crystal, symmetry, case, theory, cell volume per atom [Å3/atom], measured
alpha-Mg, -, -, MEAM (force field), 23.2, volume 23.79 Å³/atom (diffraction)
A15 Mo₃Al, -, -, BLYP, 15.9, -
lithium niobite (LiNbO₂), -, -, DFT (PBEsol), 9.4, volume 9.66 Å³/atom (diffraction)
orthorhombic Mo3 Ta1, "Cmmm, no. 65", -, DFT (r2SCAN), 16.2, -
rutile OsO₂, -, -, PET-OMAD-S (machine-learned potential), 10.5, volume 10.75 Å³/atom (diffraction)
zinc-blende HgSe, -, at 6 GPa, AM05, 26.4, HgSe (F-43m) at ambient pressure: volume 28.07 Å³/atom (diffraction)
trigonal Mg2 N2 Sr1, "P3̄m1, no. 164", -1.6% uniaxial strain along [11-20], PET-MAD-S 1.6 (machine-learned potential), 14.3, -
L12 Ni₃Sn, -, -, DFT-LDA, 12.0, volume 13.03 Å³/atom (diffraction)
zinc-blende AlP, "F4̄3m, no. 216", -, PBE+D3(BJ), 20.3, -
tetragonal Mg1 Te2 Zn1, "P4̄m2, no. 115", -1.5% biaxial strain in the (001) plane, LAK, 31.9, -
SnGe4Si, I-4m2, -, DFT (r2SCAN), 24.2, -
D022 NbAl₃, -, at 10 GPa, DFT (PBE), 14.9, -
monoclinic Cu1 Na1 O2, "C2/m, no. 12", -, DFT (PBEsol), 11.5, volume 11.44 Å³/atom (diffraction)
B2 RhAl, -, -1% uniaxial strain along [111], WC, 13.2, -
tetragonal Al1 B1 P2, "P4̄m2, no. 115", at 15 GPa, DFT (r2SCAN), 14.3, -
ThCr2Si2-type BaPd₂As₂, -, -, DFT (r2SCAN), 21.4, -